Computed values

A (001) slab of tetragonal WNbSi4 in I41/amd (4.0 Å slab) was studied in PBE, where its density of states within about 0.2 eV of the Fermi level equals 1.024 states/eV per atom. A (100) slab of monoclinic Ti5NbN6 in C2/m (13.5 Å slab) was studied in PBE, where its density of states within about 0.2 eV of the Fermi level equals 0.392 states/eV per atom. Within PBE+D3(BJ), a free-standing 2D crystal of trigonal HfSTe in P3m1 (2-layer stack) (remark: doubtful) is found to have a work function of 4.63 eV. Within LDA, a Ta substitutional on Nb in tetragonal TiNbCo6 in P4/mmm (on 1 of 4 sublattice sites) is found to have a density of states within about 0.4 eV of the Fermi level of 1.340 states/eV per atom. orthorhombic ordered W0.75Mo0.25Si2 in Cmmm was studied in PBE, where its lowest optical phonon at the zone centre (negative if imaginary) equals 115.9 cm⁻¹. The (11-20) surface of CdZnTe2 in P3m1 (6.8 Å film) was studied in PBE+D3(BJ) (remark: doubtful: it includes the strain energy of another functional's geometry), where its surface energy equals 0.41 J/m². Within WC, a free-standing 2D crystal of ordered W0.5Mo0.5TeSe (remark: doubtful: it includes the strain energy of another functional's geometry) is found to have an energy of formation of -0.40 eV per atom. Within PBEsol, a Se substitutional on P (site 9 of 10) in triclinic Ga10AlInP10As2 in P1 (on 1 of 10 sublattice sites) is found to have a lattice constant a of 7.773 Å, a lattice constant b of 7.942 Å, a lattice constant c of 10.30 Å, a mean distance from the doped site to its 4 nearest neighbours of 2.534 Å and a change in volume per atom of 1.343 %. orthorhombic ZrVZn in Imma was studied in r2SCAN, where its density of states within about 0.4 eV of the Fermi level equals 1.037 states/eV per atom. The (0001) surface of trigonal Te in P3121 (10.0 Å film) was studied in r2SCAN, where its computed band gap equals 0.00 eV. In experiments on bulk Te (P3121), the band gap is 0.34 eV (direct). orthorhombic PtPdSi2 in Pmn21 was studied in rev-vdW-DF2, where its volume equals 15.2 Å³ per atom. Within HSEsol, a P substitutional on O in layered lithium cobalt dioxide (on 1 of 14 sublattice sites) (remark: doubtful) is found to have a computed widest gap near the Fermi level of 1.546 eV. A Ba substitutional on La in rhombohedral La2Mg17 in R-3m (on 1 of 4 sublattice sites) was studied in r2SCAN, where its lattice constant a equals 10.40 Å, its lattice constant c equals 15.33 Å, its mean distance from the doped site to its 19 nearest neighbours equals 3.851 Å and its change in volume per atom equals 1.746 %. Within HSEsol, a free-standing 2D crystal of 2H-tungsten(IV) telluride (2-layer stack) is found to have an electron affinity of 3.62 eV. Within LDA, cubic cadmium monoxide in Fm-3m is found to have a bulk modulus of 184 GPa. In experiments on it, the bulk modulus is 147 GPa (powder, high-pressure X-ray diffraction). orthorhombic cupric selenate in Cmcm was studied in PBEsol, where its lattice constant a equals 5.495 Å, its lattice constant b equals 8.042 Å, its lattice constant c equals 6.479 Å, its density equals 4.791 g/cm³, its mean distance to the nearest neighbour equals 1.721 Å and its mean distance from Se to its 4 nearest neighbours equals 1.682 Å. The (001) surface of rock-salt InN in Fm-3m (4.7 Å film) was studied in LDA (remark: doubtful), where its work function equals 4.65 eV. A (010) slab of orthorhombic MgZn2O3 in Imm2 (9.8 Å slab) was studied in HSE06, where its computed band gap equals 3.34 eV. In the lab, MgZn2O3 (alloy, P63mc) shows a band gap of 3.99 eV (film, optical transmission). HfSnO4 in P21/c was studied in PBE, where its lattice constant a equals 5.832 Å, its lattice constant b equals 4.838 Å, its lattice constant c equals 5.817 Å, its density equals 7.896 g/cm³, its mean distance to the nearest neighbour equals 2.086 Å and its β of the conventional cell equals 112.3 °. A Si substitutional on P (site 2 of 4) in monoclinic ordered In0.6Ga0.4P0.8As0.2 in Cm (on 1 of 12 sublattice sites) was studied in PBE, where its lattice constant a equals 7.129 Å, its lattice constant b equals 4.118 Å, its lattice constant c equals 17.09 Å, its mean distance from the doped site to its 4 nearest neighbours equals 2.495 Å and its change in volume per atom equals 0.053 %. Within PBE0@PBE, rhombohedral AlGaO3 in R3c is found to have a computed widest gap near the Fermi level of 6.569 eV and a computed gap between filled and empty levels of 6.569 eV. When AlGaO3 (alloy, R-3c) is measured, the band gap is 6.45 eV (film, XPS energy-loss onset). Within PET-OMAD-S+D3(BJ) (machine-learned potential), trigonal ZrSSe in P3m1 is found to have an energy of formation of -1.51 eV per atom. B3 silver monobromide was studied in PBE0, where its computed band gap equals 2.76 eV. Experiment gives AgBr (Fm-3m) a band gap of 2.8 eV. Within r2SCAN, a (101) slab of tetragonal Cu2TlS2 in I4/mmm (3.6 Å slab) (remark: doubtful: it includes the strain energy of another functional's geometry) is found to have a surface energy of 0.39 J/m². Li4H4SeSO10 in P1 was studied in r2SCAN+D4, where its volume equals 10.4 Å³ per atom. Sr2ZrTiO6 in Fm-3m was studied in PET-OMAD-S (machine-learned potential), where its volume equals 12.9 Å³ per atom. rutile (titanium(IV) oxide) was studied in PBEsol, where its computed smallest direct gap equals 1.773 eV. As measured, it has a smallest direct gap of 3.2 eV (rutile). A neutral Se antisite on the Ag site in chalcopyrite AISe in I-42d (periodic cell with 32 atoms) was studied in HSEsol (remark: doubtful), where its computed widest gap near the Fermi level equals 0.246 eV and its computed gap between filled and empty levels equals 0.246 eV. Measurements on undoped AgInSe2 (I-42d) find a band gap of 1.18 eV. A (110) thin film of barium monotelluride (thickness ≈ 10 Å, Sr substituted for the outermost Ba) was studied in PBEsol, where its ionization potential equals 4.36 eV. Within PBE, an Ag substitutional on Ca in α-calcium difluoride (on 1 of 8 sublattice sites) is found to have a lattice constant a of 5.525 Å, a mean distance from the doped site to its 8 nearest neighbours of 2.410 Å and a change in volume per atom of 0.504 %. A sheet of CdI2-type MgI2 in P-3m1 (2 layers) was studied in LDA, where its electron affinity equals 3.01 eV. The (11-20) surface of VN in P63mc (4.5 Å film) was studied in PET-OMat-S (machine-learned potential), where its surface energy equals 1.19 J/m².